Benchmark for Tb2Mn3Cu9P7 (P-6)

Volume. Measurements give 14.40 Å³/atom (173 K, diffraction). Calculations give 14.15 Å³/atom with DFT-r2SCAN.